DFT results

## orthorhombic V$_{11}$Co in Immm, orthorhombic
MEAM (force field) results
remark: without LO-TO splitting
top zone-centre optical mode: 249 cm^-1

## hexagonal CaScB$_{4}$ in P6/mmm, hexagonal
DFT-r2SCAN results
unit-cell edge length a: 3.189 Å
lattice constant c: 7.549 Å
theoretical density: 3.204 g/cm³
average nearest-neighbor distance: 2.107 Å
minimum nearest-neighbour distance: 1.841 Å

## IrRh2Pt in R-3m
SevenNet-0 (machine-learned potential) results
formation energy from the elements: -0.02 eV per atom

## tetragonal WRu$_{3}$CoSi$_{5}$ in P4mm, tetragonal, (110)-oriented surface, 4.1 Å film
SG4 results
vacuum work function: 4.78 eV

## monoclinic In$_{3}$NAsSb in Cm, monoclinic, (010)-oriented surface, 4.1 Å film
DFT-HSE06 results
ionisation energy: 5.57 eV

## monoclinic ordered Zr$_{0.75}$Ti$_{1.25}$Si in Pm, monoclinic
DFT-PBEsol results
mean atomic volume: 16.6 A^3/atom

## fergusonite GdTaO$_{4}$ in C2/c, monoclinic, point defect Au$_{\mathrm{Ta}}$, 1 in 4
DFT-PBEsol results
unit-cell edge length a: 6.932 Å
cell parameter along the b axis: 10.93 Å
lattice constant c: 5.070 Å
⟨d⟩ from the doped site to its 4 NNs: 1.995 Å
relative change in mean atomic volume: 0.396 %

## wolframite-type NiMoO4 in P2/c, Pd substituting for Mo, 1 in 4
LDA+U results
computed largest energy gap near the Fermi level: 0.305 eV
computed electronic gap between occupied and empty levels: 0.000 eV
experiment: undoped NiMoO4 (P2/c): band gap = 1.7 eV (polycrystal, 295 K, optical reflectance edge)

## triclinic CdGa$_{2}$Se$_{2}$Te$_{2}$ in P1, triclinic, point defect Si$_{\mathrm{Ga}}$ (site 1 of 2), 1 in 10
DFT-r2SCAN results
unit-cell edge length a: 5.988 Å
cell parameter along the b axis: 6.071 Å
lattice constant c: 7.049 Å
⟨d⟩ from the doped site to its 4 NNs: 2.518 Å
relative change in mean atomic volume: 0.319 %

## tetragonal Sr$_{2}$Pd$_{3}$AgBi$_{4}$ in P$\bar{4}$m2, tetragonal, neutral point defect Ag$_{\mathrm{i}}$, 30-atom cell
DFT-r2SCAN results
max. displacement of host atoms: 0.545 Å

## monoclinic Mg$_{2}$Pd$_{3}$Zn$_{4}$ in C2/m, monoclinic, (001)-oriented surface, 15.0 Å film
DFT-r2SCAN results
vacuum work function: 4.47 eV

## orthorhombic MoPtNi$_{2}$ in Pnma, orthorhombic
DFT-HSE06 results
N(E) within ~0.4 eV of E$_{F}$: 0.514 states/eV per atom